Calculated properties

With GW (G0W0 from PBEsol), we obtain for orthorhombic ZnSiP2 (Aem2, #39) (at the lattice parameters of ZnGeP2) a calculated VBM–CBM gap of 0.88 eV. When unstrained ZnSiP2 (chalcopyrite, I-42d) is measured, the band gap is 2.1 eV. Calculations on SrPbZnSb2 (Cmc21) (on the lattice of SrSnZnSb2) with r2SCAN yield a calculated VBM–CBM gap of 0.00 eV. Calculations on trigonal CaH2Te2 (P-3m1, #164) with HSE06 yield a calculated VBM–CBM gap of 2.98 eV. Calculations on Zn2TiTe4 (I-42m) with HSE06 yield a calculated VBM–CBM gap of 1.12 eV. With BLYP, we obtain for monoclinic CrCo2Te4 (C2/m, #12) (at the lattice parameters of CrRh2Te4) a calculated VBM–CBM gap of 0.00 eV. Calculations on tetragonal Cd4SSe2Te (P-4m2, #115) with PBEsol yield a calculated VBM–CBM gap of 0.42 eV. Calculations on monoclinic CH5NO2 (Pc, #7) (at 4 gigapascals) with HSE06+D3 yield a calculated VBM–CBM gap of 6.02 eV. Calculations on AgSnBi (I4mm) with HSE06 yield a calculated VBM–CBM gap of 0.00 eV. With optB88-vdW, we obtain for cinnabar-type HgSe (P3221) a calculated VBM–CBM gap of 0.74 eV. As measured, HgSe (F-43m) has a band gap of 0.0 eV (zero-gap material). With HSE06, we obtain for tetragonal K3GaF6 (I4/m, #87) a calculated VBM–CBM gap of 8.26 eV. With HSE06, we obtain for orthorhombic Cu2HgGeSe2Te2 (Amm2, #38) a calculated VBM–CBM gap of 0.16 eV. Calculations on tetragonal CoSi4O10 (P4/ncc, #130) with DD-r2SCANH yield a calculated VBM–CBM gap of 3.96 eV. Calculations on orthorhombic SrAg2SnS4 (I222, #23) (uniaxial strain ∥ [010]: -1.6%) with HSE06 yield a calculated VBM–CBM gap of 1.16 eV. With LAK, we obtain for trigonal NbWS3Se (P3m1, #156) a calculated VBM–CBM gap of 0.00 eV. Calculations on monoclinic Zn8AlGa (C2/m, #12) (-0.5% isotropic strain within the (001) plane) with HSE06 (remark: doubtful: it relaxed to a cell whose proportions differ from the given one's by over 8%) yield a calculated VBM–CBM gap of 0.00 eV. Calculations on orthorhombic Ga2AlAs3 (Cmc21, #36) (Cmc21 ordering, 33% unlike pairs) with HSE06 yield a calculated VBM–CBM gap of 1.71 eV. Calculations on Ca2PdH4 (I4/mmm) with DSH yield a calculated VBM–CBM gap of 0.71 eV. With HSE06, we obtain for orthorhombic Au2Ag6As (Immm, #71) (at the lattice parameters of Au2Ag6Sb) a calculated VBM–CBM gap of 0.00 eV. Calculations on cubic SrSnO3 (+3% biaxial strain in (111), no Poisson relaxation) with GLLB-SC yield a calculated VBM–CBM gap of 2.68 eV. Experiment gives SrSnO3 (Pnma) an optical gap of 3.88 eV (298 K, direct allowed transition, undoped, UV-visible absorption). With vdW-DF3-opt1, we obtain for Mg6SnSiNF (F-43m) (-1.6% uniaxial strain along [111]) a calculated VBM–CBM gap of 0.00 eV. Calculations on hexagonal WC with BLYP yield a calculated VBM–CBM gap of 0.00 eV. When WC (P-6m2) is measured, the band gap is 0 eV (a metal, no gap). Calculations on monoclinic HfSe3 (P21/m, #11) (uniaxial strain ∥ [100]: +1%) with HSE06+D3 yield a calculated VBM–CBM gap of 1.07 eV. When unstrained HfSe3 (P21/m) is measured, the band gap is 1.02 eV. With WC, we obtain for KAsH4 (C2) (on the lattice of RbAsH4) a calculated VBM–CBM gap of 1.63 eV. Calculations on hexagonal VTe2 (P63mc, #186) (at 1 gigapascals) with PBEsol+DMFT yield a calculated VBM–CBM gap of 0.00 eV.